Task: estimate the GW (G₀W₀@r2SCAN) result for modified spinel magnesium orthosilicate.
Answer: calculated largest energy gap near the Fermi level 7.870 eV and calculated highest occupied to lowest unoccupied eigenvalue gap 7.870 eV
Measurements on Mg2SiO4 (forsterite, Pnma) find a band gap of 8.7 eV (300 K, normal-incidence specular reflectance).

Task: estimate the MACE-MPA-0+D3(BJ) (machine-learned potential) result for monoclinic BaSb2O4 (C2/m, No. 12).
Answer: formation energy from the elements -2.04 eV atom⁻¹

Task: estimate the LDA result for the (11-20) facet of trigonal Al4AsSb3 (P3m1, No. 156) (10.6 Å film).
Answer: calculated VBM–CBM gap 1.14 eV

Task: estimate the HSE06 result for USbTe (P4/nmm).
Answer: maximum spin magnetic moment on a single atom 2.722 Bohr magnetons
In experiments on it, the ordered moment is 1.93 μB (tetragonal P4/nmm, single crystal, for U, magnetization).

Q: What does PET-OMAD-S (machine-learned potential) give for the (110) facet of cubic TiV2Ru (F-43m, No. 216) (6.4 Å film)?
A: The specific surface energy is 2.60 J m⁻².

Q: What does r2SCAN give for the (100) facet of orthorhombic ZrPd2Cu (Pmmn, No. 59) (6.8 Å film)?
A: The workfunction is 4.20 eV.

Q: What does PBEsol give for Ta10W (C2/m)?
A: The Debye temperature derived from elastic moduli is 263.1 K.

Q: What does HSE06 give for a neutral nitrogen vacancy in hexagonal Ti4AuSbN2 (P-6m2, No. 187) (32-atom cell)?
A: The density of states within about 0.4 eV of the Fermi energy is 0.513 states/eV per atom.